Mg6SbPN2 [P4/mmm, #123] was studied in r²SCAN, where its ε(0) equals 33.8.
CuNbO3 [R3c, #161] was studied in r²SCAN, where its ε(0) equals 190.5.
KLiSe [P63/mmc, #194] was studied in r2SCAN+rVV10, where its ε(0) equals 7.4.
KNbB2O6 [Pmn21, #31] was studied in r2SCAN+rVV10, where its ε(0) equals 10.1.
As measured, GaS (P63/mmc) has a static permittivity of 8.63 (average over crystal directions). Within r2SCAN+rVV10, gallium(II) sulfide [C2/m, #12] is found to have an ε(0) of 8.9.
Na2CuAlP2 [Ibam, #72] was studied in r²SCAN, where its ε(0) equals 12.8.
Within r²SCAN, Bi2(IO3)3(IO4) [P212121] is found to have an ε(0) of 24.7.
Within GGA-PBEsol, CaNbVO6 [P1, #1] is found to have an ε(0) of 19.8.
Within r²SCAN, lithium fluorosilicate [P312, #149] is found to have an ε(0) of 6.9.
Pb2(BO3)F [Cm, #8] was studied in r²SCAN, where its ε(0) equals 38.9.
Experiment gives HgS (P3221) a static permittivity of 20 (cinnabar, at 1 MHz). cinnabar (HgS) [P3221] was studied in r2SCAN+rVV10, where its ε(0) equals 16.9.
Within r²SCAN, Na3TiOF5 [P21, #4] is found to have an ε(0) of 8.6.